First-principles data

Formula & Symmetry & Case & expt. & Functional & Remark & Result \\
\hline
Cu5S & C2/m, monoclinic & - & - & HSE06 & doubtful: it relaxed to a cell whose proportions differ from the given one's by over 8% & near-Fermi-level density of states (DOS, window half-width ≈ 0.2 eV) 0.202 states/eV per atom \\
tetragonal SrSnO3 & I4/mcm & -2.4% uniaxial strain along [110] & unstrained SrSnO3 (Pnma): volume = 13.13 Å³/atom (diffraction) & HSE06 & - & V/N 13 Å³/atom \\
In2LuNi & Cmcm, orthorhombic & - & - & r2SCAN & - & V/N 20 Å³/atom \\
β-beryllium oxide & - & +3% biaxial strain in (100), no Poisson relaxation & unstrained BeO (P63mc): band gap = 10.5 eV (300 K, average over anisotropy) & DD-RSH-CAM & - & calculated band gap Eg 10.8 eV \\